DFT results

formula, space group, case, measured, theory, atomic volume [Å³/atom]
Al2GaSb3, "R3, #146", -, -, PET-OMAD-S (machine-learned potential), 28.9
YZrIn, "I4mm, #107", -, -, PBEsol, 24.6
Ti2V3C4, "C2/m, #12", under an applied pressure of 8 GPa, -, PET-OMAD-S (machine-learned potential), 9.7
TaPt, "P4/nmm, #129", -, -, HSE12s, 16.6
Nb5Ag, "Cmmm, #65", under uniaxial strain of +3% in the [100] direction, -, vdW-DF, 18.9
Al2Te3, "R-3m, #166", -, -, rVV10, 28.2
B3GaP4, "P3m1, #156", -, -, HSE06, 13.5
SnSi3, "P2/m, #10", -, -, GFN1-xTB (tight binding), 24.1
MgHfAgZn, "F-43m, #216", -, -, PET-OMat-S (machine-learned potential), 18.3
NaYSSe, R3m, -, -, PET-OMAD-S+D3(BJ) (machine-learned potential), 22.4
InGa2N2As, "P3m1, #156", under an applied pressure of 10 GPa, -, vdW-DF-cx, 15.4
MgZnO2, "I41/amd, #141", under an applied pressure of 7.5 GPa, -, r2SCAN, 9.2
Nb2NiPt3, C2, -, -, PBEsol, 14.9
η-Ti3N2, "R-3m, #166", under an applied pressure of 4.5 GPa, -, PBEsol, 10.7
AcSCl, "F-43m, #216", ε_biax = +0.5% in the (111) plane, -, HSE12, 29.1
FrRb2Ag3P2, "R-3m, #166", -, -, rVV10, 30.0
Hg2Zn2Se3Te, "Cm, #8", ε_biax = +2.4% in the (001) plane, -, PBEsol, 27.3
rock-salt CdS, Fm-3m, -, CdS (F-43m): volume = 24.81 Å³/atom (diffraction), r2SCAN, 20.3
Zr2SSeTe2, "P3m1, #156", under uniaxial strain of -1% in the [11-20] direction, -, r2SCAN+D3(BJ)-ATM, 27.6
CsK3SSe, R3m, -, -, PBEsol, 37.6
Hf2RuN3, "Immm, #71", -, -, PET-MAD-S 1.6 (machine-learned potential), 11.0
Pd, "R-3m, #166", -, Pd (Fm-3m): volume = 14.75 Å³/atom (diffraction), optB88-vdW, 15.5
MgCd3O4, "P-43m, #215", -, -, AM05, 15.1
AgMn2InTe4, "I-42m, #121", -, -, PBEsol, 30.8